r²SCAN predicts that high-temperature Ge3Ru2 (+1.5% (001) biaxial strain) has a mean electron effective mass of 2.03 electron masses.
DFT-LDA gives monoclinic Cl4Hf (P2/c) a mean electron effective mass of 2.05 electron masses.
GW (G0W0@LDA) predicts that cubic O3SrTi (relaxed from Pm-3m) has a computed smallest direct gap of 3.772 eV. When O3SrTi (Pm-3m) is measured, the smallest direct gap is 3.75 eV (perovskite, ellipsometry).
GGA-PBE predicts that trigonal AlGaNP (P3m1) has a lattice constant a of 3.491 Å, a lattice constant c of 5.858 Å, a density of 3.806 g/cm³, a mean distance to the nearest neighbour of 2.080 Å, a shortest distance from Al to its first shell of neighbours of 2.065 Å and a longest distance from Al to its first shell of neighbours of 2.065 Å.